First-principles data

trigonal TiMoN2 (No. 164) by PBEsol → mean atomic volume 9.6 Å³ per atom
monoclinic TaVO5 (No. 6), at 1.5 GPa by r2SCAN → mean atomic volume 12.2 Å³ per atom; vs measured: TaVO5 (Pnma) at ambient pressure: volume = 16.19 Å³/atom (diffraction)
MnNbC2 (Amm2) by PBEsol → mean atomic volume 9.2 Å³ per atom
orthorhombic HfTiSi2 (No. 26), -2% uniaxial strain along [010] by MACE-MPA-0 (machine-learned potential) → mean atomic volume 15.8 Å³ per atom
hexagonal NbSnSe2Te2 (No. 187), at 3 GPa by PBE+D3(BJ) → mean atomic volume 23.6 Å³ per atom
orthorhombic FeTe (No. 63) by SevenNet-l3i5 (machine-learned potential) (remark: doubtful: it relaxed to a cell whose proportions differ from the given one's by over 8%) → mean atomic volume 18.5 Å³ per atom; vs measured: FeTe (P63/mmc): volume = 17.67 Å³/atom (diffraction)
monoclinic GeSi2N4 (No. 11) by SevenNet-0 (machine-learned potential) → mean atomic volume 11.3 Å³ per atom
CuPt-ordered InAlP2, -4.5% biaxial strain in the (0001) plane by TPSS → mean atomic volume 21.8 Å³ per atom
monoclinic SiZr5N6 (No. 12) by PET-MAD-S 1.6 (machine-learned potential) → mean atomic volume 11.5 Å³ per atom
hexagonal Zr5Sn3Se (No. 193), -1.6% biaxial strain in the (0001) plane by PBEsol → mean atomic volume 20.6 Å³ per atom
tetrataenite (FeNi) by PBEsol → mean atomic volume 10.8 Å³ per atom; vs measured: volume = 11.49 Å³/atom (diffraction)
monoclinic Al8C3Sn3 (No. 12) by PBE → mean atomic volume 18.0 Å³ per atom
tetragonal Ho2Ni2In (No. 127) by PBE → mean atomic volume 19.7 Å³ per atom
tetragonal HfZrO4 (No. 115), at 3 GPa by PBE → mean atomic volume 11.2 Å³ per atom
Zn5S3Se2 (R3m), +1% uniaxial strain along [1-100] by PBE → mean atomic volume 21.6 Å³ per atom
orthorhombic MoAl (No. 67) by PBEsol → mean atomic volume 15.4 Å³ per atom
rhombohedral GeSc2S2Te2 (No. 160) by rVV10 → mean atomic volume 26.3 Å³ per atom
tetragonal SrSi2, +1.2% uniaxial strain along [001] by PBE → mean atomic volume 23.0 Å³ per atom; vs measured: unstrained SrSi2 (I41/amd): volume = 22.63 Å³/atom (diffraction)
cubic SrCaFeTaO6 (No. 216) by PET-OMat-S (machine-learned potential) → mean atomic volume 12.3 Å³ per atom
hexagonal MgSnSeTe (No. 187) by r²SCAN+rVV10 → mean atomic volume 35.4 Å³ per atom
rhombohedral MoSiC2 (No. 160) by PBEsol → mean atomic volume 11.5 Å³ per atom
rhombohedral Mg2Sn2As3 (No. 160), -3% biaxial strain in the (10-10) plane by PBE → mean atomic volume 23.1 Å³ per atom
monoclinic AuGaCl4 (No. 12), at 1 GPa by PBE+D3(BJ) → mean atomic volume 22.1 Å³ per atom
monoclinic Sn4SSeTe2 (No. 10) by PET-OMat-S (machine-learned potential) → mean atomic volume 29.5 Å³ per atom